{"formula": "orthorhombic Fe3Al2Si4", "sg": "Cmcm, no. 63", "xc": "RPBE", "local spin moment on Fe [Bohr magnetons]": 0.00}
{"formula": "tetragonal Tl6SI4", "sg": "P4/mnc, no. 128", "xc": "BEEF-vdW", "atomic volume [A^3/atom]": 44, "measured": "volume = 36.69 Å³/atom (293 K, diffraction)"}
{"formula": "yellow-phase CsSnI3", "sg": "Pnma", "xc": "AM05", "enthalpy of formation [eV atom⁻¹]": -0.9}
{"formula": "RbOs2O6 β-pyrochlore", "xc": "BEEF-vdW", "magnetization M [μB per atom]": 0.0}
{"formula": "orthorhombic ErSi", "sg": "Cmcm, no. 63", "xc": "MACE-MPA-0 (a learned potential that was trained on PBE), at its own relaxed structure and not DFT's", "atomic volume [A^3/atom]": 21, "measured": "volume = 20.49 Å³/atom (diffraction)"}
{"formula": "monoclinic NaV2O4", "sg": "C2/c, no. 15", "xc": "r2SCAN+D3", "theoretical smallest direct gap [eV]": 0.25}
{"formula": "double perovskite Ca3WO6", "xc": "vdW-DF3-opt2", "enthalpy of formation [eV atom⁻¹]": -3.1, "measured": "formation enthalpy = -2930.5 kJ/mol (298 K)"}
{"formula": "foordite SnNb2O6", "case": "on the r2SCAN structure", "xc": "HISS", "theoretical smallest direct gap [eV]": 2.95}